{"compound": "wurtzite GaP", "space_group": "#186", "system": "+3% biaxial strain in the (11-20) plane", "method": "PBEsol", "lattice constant a [Å]": 3.904, "lattice constant c [Å]": 6.505, "density [g/cm³]": 3.983, "mean distance to the nearest neighbour [Å]": 2.372, "shortest distance from Ga to its first shell of neighbours [Å]": 2.372, "longest distance from Ga to its first shell of neighbours [Å]": 2.418, "lab value": "GaP (P63mc): a = 3.842, c = 6.335 Å (nanostructure, synchrotron X-ray diffraction); unstrained GaP (zincblende, F-43m): density = 4.15 g/cm³ (single crystal, X-ray density, X-ray diffraction)"}
{"compound": "LiNa3O2", "space_group": "R-3m", "method": "HSE06", "calculated smallest direct gap [eV]": 2.331}